HSE06 hybrid DFT gives ScFe2In (space group Fm-3m) (remark: doubtful: it includes the strain energy of another functional's geometry) an E_f of 0.2 eV atom⁻¹. r2SCAN meta-GGA predicts that ZrAgGa2 (space group P4/mmm) has a 300 K lattice-scattering resistivity in the basal plane of 19.31 uOhm cm, a phonon contribution to the c-axis resistivity at 300 K of 11.97 uOhm cm, a λ of 0.323 and a mean free path l_e of conduction electrons at 300 K of 10.27 nm. DFT (PBEsol) gives MgLa2Y (space group I-4m2) (remark: without LO-TO splitting) a maximum zone-center phonon frequency (no LO-TO splitting) of 192 cm^-1. DFT (PBEsol) gives KHfO3 (space group C2/m) (remark: doubtful) a CBM effective mass of 2.32 m₀. r2SCAN+rVV10 predicts that hexagonal Mn3Ge has an electronic density of states near the Fermi level (within about 0.2 eV) of 0.726 states/eV per atom, a DOS spin polarization near E_F of -28.16 % and a largest on-site spin moment of 3.504 μ_B. Experimentally, it has an ordered moment of 2.2 μB (hexagonal, breathing kagome, for Mn, 10 K, polarized neutron diffraction). PBEsol+DMFT predicts that CdMnSe2 (space group Pmm2) (remark: not the ground state) has a largest screened d-shell local moment in the paramagnetic phase of 4.829 μ_B and a highest instantaneous on-site magnetic moment of the d electrons of 4.846 μ_B. B1WC gives Mg3BiClI2 (space group Pm) a volume of 36 A^3/atom. optB86b-vdW predicts that IrRh7 (space group Fm-3m) has an E_f of 0.0 eV atom⁻¹. HSE06 hybrid DFT gives IrGaGe (space group F-43m) a frequency of the lowest Γ-point optical mode (negative values denote imaginary frequencies) of 165.0 cm^-1. r2SCAN+rVV10 predicts that Ta2Co3Ru3 (space group Fmmm) (remark: doubtful: it includes the strain energy of another functional's geometry) has an energy of mixing ΔE_mix (reference states: TaCo3 and TaRu3, both in space group Pm-3m) of 29.91 meV/atom. optB88-vdW predicts that MgLaCu2 (space group Fm-3m) (+3.6% biaxial strain in the (111) plane) (remark: doubtful) has a strain energy per atom of 8.617 meV/atom. SCAN+rVV10 gives Mg5SSeTe3 (space group R3m) a CBM effective mass of 0.24 m₀.